Computed values

Compound	Symmetry	Case	Theory	Remark	Result	expt.
InGa<sub>3</sub>O<sub>6</sub>	#146	-1.5% uniaxial strain along [0001]	PET-MAD-S 1.6+D3(BJ) (machine-learned potential)	-	atomic volume 10.2 Å³ per atom	-
PdPtSe2S2	-	sheet, +0.75% uniaxial strain along a shortest lattice vector	DFT (PBEsol)	without LO-TO splitting	top zone-centre optical mode 422 cm⁻¹	-
SnGe	F-43m	-	DFT (PBEsol)	-	empirical-model Hv 4.636 GPa; polycrystalline P-wave velocity 4.109 km s⁻¹; polycrystalline shear wave velocity 2.347 km s⁻¹; θ<sub>D</sub> from elastic constants 254.2 K	-
GaAl<sub>2</sub>N<sub>2</sub>P	#4	+3% uniaxial strain along [100]	HSE06@PBE	-	computed energy gap 3.46 eV	-
CuAu-ordered GaAlN<sub>2</sub>	#115	-1% biaxial strain in the (001) plane	RPBE	-	E<sub>strain</sub> 1.823 meV/atom; average in-plane normal stress (+ tensile, − compressive) -2.645 GPa	-
GeSnSSe	R3m	+2% biaxial strain in the (0001) plane	DFT (PBE)	doubtful: it includes the strain energy of another functional's geometry	E<sub>strain</sub> -3.836 meV/atom	-
AuCuSb	#25	-0.5% biaxial strain in the (001) plane	DFT (r2SCAN)	-	density of states within about 0.2 eV of the Fermi energy 0.344 states/eV per atom	-
Sr<sub>2</sub>ZnMoO<sub>6</sub>	#87	-	DFT (PBEsol)	-	average high-frequency dielectric constant 5.343; n<sub>∞</sub> (orientational average) 2.312; birefringence (n<sub>e</sub> − n<sub>o</sub>) 0.000	-
MgZnO<sub>2</sub>	#31	+2% uniaxial strain along [010]	PBE+D3(BJ)	-	conduction-band effective mass 0.28 m0	-
YSc<sub>5</sub>N<sub>6</sub>	#47	-	MACE-MPA-0 (machine-learned potential)	-	enthalpy of formation -1.89 eV/atom	-
Hf<sub>2</sub>ZrSiO<sub>8</sub>	#3	-	DFT (PBE)	-	computed energy gap 3.71 eV	-
Pd2GeSi	Pmn21	+1.5% biaxial strain in the (001) plane	DFT (LDA)	-	computed energy gap 0.00 eV	-
alpha-GaN	-	+2% biaxial strain in the (0001) plane	Stillinger-Weber (force field)	-	atomic volume 11.8 Å³ per atom	unstrained GaN (P63mc): volume 11.52 Å³/atom (diffraction)
W3Mo5N8	P-6m2	at 8 GPa	PET-MAD-S 1.6 (machine-learned potential)	-	atomic volume 9.8 Å³ per atom	-
Sr<sub>3</sub>Hf<sub>2</sub>SnO<sub>9</sub>	#123	-	SevenNet-0 (machine-learned potential)	-	enthalpy of formation -3.01 eV/atom	-
FePtPd<sub>2</sub>	#225	at 4 GPa	DFT (r2SCAN)	-	net magnetic moment μ 1.03 μB per atom	-
MnFePdNi<sub>5</sub>	#38	+3% biaxial strain in the (001) plane, other dimensions held	DFT (PBE)	-	density of states within about 0.2 eV of the Fermi energy 0.735 states/eV per atom; electron spin polarization in an energy window around E<sub>F</sub> -50.54 %; maximum site-projected spin moment 3.560 μB; E<sub>strain</sub> 24.00 meV/atom; average in-plane normal stress (+ tensile, − compressive) 9.915 GPa	-
AgGa<sub>4</sub>	#187	-	DFT (PBEsol)	-	density ρ 7.422 g/cm³; average nearest-neighbour interatomic distance 2.826 Å; a-axis lattice constant 2.972 Å; cell parameter along the c axis 22.62 Å; average of the 12 shortest interatomic distances from the Ga site 2.912 Å	-
Na<sub>2</sub>MoSe<sub>4</sub>	#189	-	DFT (PBE)	-	enthalpy of formation -0.55 eV/atom	-
LuGaO<sub>3</sub>	#156	-3.6% biaxial strain in the (0001) plane, other dimensions held	DFT (PBEsol)	-	ε<sub>s</sub> 12.5	-
CoMn	R-3m	+3.6% shear strain between [11-20] and [0001]	revPBE	-	net magnetic moment μ 0.47 μB per atom	-
HfTi<sub>2</sub>VSi<sub>4</sub>	#25	at 4 GPa	DFT (PBEsol)	-	density of states within about 0.2 eV of the Fermi energy 0.549 states/eV per atom	-
ScInN<sub>2</sub>	#156	-	MS2	-	enthalpy of formation -0.84 eV/atom	-
zircon ThGeO<sub>4</sub>	-	-1% uniaxial strain along [100]	DFT (PBEsol)	-	lowest ω<sub>opt</sub>(Γ) (< 0 if imaginary) 94.04 cm⁻¹; average high-frequency dielectric constant 4.046; n<sub>∞</sub> (orientational average) 2.012	unstrained ThGeO4 (I41/amd): refractive index 1.954 (at 589 nm, along c, polarizing microscope)